GGA-PBEsol predicts that a hcp yttrium(10-10) slab (12.5 Å thick layer) has a work function of 3.36 eV. Experimentally, Y (P63/mmc) has a work function of 3.1 eV (photoelectric measurement). GGA-PBE gives the (001) surface of WMo2Ge4Si2 [C2/m] (12.5 Å film) a work function of 4.42 eV. LDA gives a sheet of graphite (carbon) [P63/mmc] (N = 3 layers) a work function of 4.67 eV. Measurements on C (P63/mmc) find a work function of 4.8 eV (film, 7 layers, Kelvin probe force microscopy in ultra-high vacuum). r2SCAN+SOC gives a TaWSi4(010) slab [Cmmm] (4.0 Å thick layer) a work function of 4.49 eV. LDA predicts that a sheet of PdAs2 [I4/mmm] (1 layer) has a work function of 4.72 eV. r²SCAN predicts that a (100) film of Fe4Ni (thickness ≈ 12 Å, indexed as {211} in the underlying cubic cell) has a work function of 3.96 eV. LDA predicts that the (001) surface of IrSi [P213] (9.5 Å film) has a work function of 4.92 eV. In experiments on IrSi (Pnma), the work function is 5.08 eV (photoemission in UHV). GGA-PBEsol gives a ZrNbN2(11-20) slab [P-6m2] (6.1 Å thick layer) a work function of 3.82 eV. RPBE gives a neutral arsenic vacancy defect in a sheet of TiAsCl (36-atom simulation cell) (remark: doubtful) a work function of 4.17 eV. GGA-PBE predicts that a TaPO(010) slab [P21/c] (11.4 Å thick layer) has a work function of 4.57 eV. GGA-PBE predicts that a RuCuAl4(101) slab [P4/mmm] (10.0 Å thick layer) has a work function of 4.32 eV. GGA-PBE gives a (010) film of TiIrSi2 (thickness: approx. 9 Å, indexing: ordered cell, substitution: Al for outermost Si) a work function of 4.24 eV.